BaSrCdBr6 [Imm2] by r2SCAN+SOC -> calculated band gap Eg 2.46 eV
BaBiSe3 [C2/m] by PBEsol -> atomic volume 33.0 Å^3/atom [measured: BaBiSe3 (P212121): volume 30.14 Å³/atom (diffraction)]
L10 ZnPt [P4/mmm] by LDA -> density of states within about 0.4 eV of the Fermi energy 0.210 states/eV per atom
Al2BiSbTe4 [P2/m], at a pressure of 3 GPa by HSE06 -> density of states within about 0.2 eV of the Fermi energy 0.364 states/eV per atom
AuSnBi [F-43m] by PBEsol -> lowest ω_opt(Γ) (< 0 if imaginary) 87.94 1/cm
ZrRu2Si [Fm-3m] by PET-MAD-S 1.6 (machine-learned potential) -> atomic volume 14.6 Å^3/atom
baddeleyite TiO2 by HSE06 -> calculated Eg (direct) 3.926 eV [measured: TiO2 (anatase, I41/amd): smallest direct gap 3.98 eV (experiment quoted from earlier work)]
Ta4Ti2C3 [P3m1] by PBEsol -> calculated band gap Eg 0.00 eV
1T-NbTe2 [P-3m1] by HSE06 -> calculated band gap Eg 0.00 eV [measured: NbTe2 (C2/m): band gap 0 eV (a metal, no gap)]
Ga2S2Te [I41md], +3% uniaxial strain along [100], other dimensions held by PBEsol (remark: without LO-TO splitting) -> ω_max(Γ) 370 1/cm
CaRhSi5 [P4/mmm] by HSE06 -> atomic volume 16.5 Å^3/atom
TaNbAl [I4mm] by HSE06 -> density of states within about 0.2 eV of the Fermi energy 0.789 states/eV per atom, Fermi velocity averaged over the Fermi surface 3.336 10⁵ m/s